First-principles data

Q: What does LDA give for B2 AlNi in Pm-3m, No. 221?
A: The DOS within ~0.2 eV of E_F is 0.395 states/eV per atom and the ⟨v_F⟩ is 7.601 10⁵ m/s.

Task: estimate the GGA-PBEsol result for layered perovskite MoO4Sr2 (+4.5% [001]/[100] shear strain).
Answer: average nearest-neighbor distance ⟨d_NN⟩ 2.120 angstrom, minimum first-shell coordination distance d_min of Mo 1.939 angstrom and maximum distance from Mo to its first-shell neighbors 2.099 angstrom

Task: estimate the r²SCAN result for LiCuS in P63/mmc (+1% biaxial strain in the (0001) plane) (remark: doubtful).
Answer: static dielectric constant 42.2

Task: estimate the GGA-PBE result for Al3Co4Ti in Im-3m, No. 229 (same cell size and shape as Co4Al3Fe).
Answer: average nearest-neighbor distance ⟨d_NN⟩ 2.472 angstrom and average distance from the Ti site to its 8 nearest neighbors 2.472 angstrom

Task: estimate the LDA result for Mn2Cu3Ni3 in P4mm (on the lattice of Mn2Pt3Ni3).
Answer: magnetic moment 1.14 μB/atom

Task: estimate the GGA-PBE result for Ge2SiN4 in Cc (+2.4% shear strain between [100] and [010]) (remark: doubtful).
Answer: hole effective mass (harmonic mean over directions) 1.438 m0

Q: What does MACE-MPA-0 (machine-learned potential) give for GeO8TiZr2 in Pmm2, No. 25?
A: The formation energy from the elements is -2.83 eV per atom.

Q: What does r²SCAN give for RbTe2Se6 in R-3m (at 1 GPa)?
A: The lattice constant a is 9.391 angstrom, the unit cell dimension c is 23.94 angstrom, the ρ_calc is 4.437 g/cm³, the average nearest-neighbor distance ⟨d_NN⟩ is 2.704 angstrom, the minimum first-shell coordination distance d_min of Te is 2.673 angstrom and the maximum distance from Te to its first-shell neighbors is 2.994 angstrom.

Q: What does rigid-ion Morse (force field) give for GeO8SiZr2 in Pmmm, No. 47 (-1.5% (010) biaxial strain)?
A: The elastic strain energy is 10.86 meV per atom and the mean in-plane stress σ_∥ (positive = tensile) is -10.93 GPa.

Task: estimate the GGA-PBE result for Mg5S2SeTe2 in I-4m2, No. 119.
Answer: hole effective mass (harmonic mean over directions) 0.747 m0, Hill-averaged shear modulus G_H 15.24 GPa, Young's modulus (Voigt–Reuss–Hill average) 40.94 GPa, elastic tensor component C11 70.94 GPa and elastic tensor component C12 25.73 GPa

Q: What does PET-OMat-S (machine-learned potential) give for Chevrel-phase Mo6S8Sn?
A: The atomic volume is 18.8 Å³/atom.
In experiments on it, the volume is 18.54 Å³/atom (diffraction).

Task: estimate the vdW-DF result for AuGaIN in R3m, No. 160.
Answer: atomic volume 23.9 Å³/atom

Task: estimate the SevenNet-l3i5 (machine-learned potential) result for Si6TaTiW in P2, No. 3 (remark: without LO-TO splitting).
Answer: highest phonon wavenumber at q = 0 (without LO–TO splitting) 394 cm⁻¹

Task: estimate the SevenNet-l3i5 (machine-learned potential) result for LaNaO4Ti in I4mm, No. 107.
Answer: bulk modulus K 135 GPa

Task: estimate the PET-OMat-S (machine-learned potential) result for S3Te2Zn5 in I-4m2, No. 119.
Answer: lowest optical phonon frequency at Γ (imaginary shown as negative) 44.52 cm⁻¹

Q: What does LDA give for h-BN in P6_3/mmc, No. 194?
A: The atomic volume is 8.6 Å³/atom.
Experiment gives it a volume of 9.04 Å³/atom (diffraction).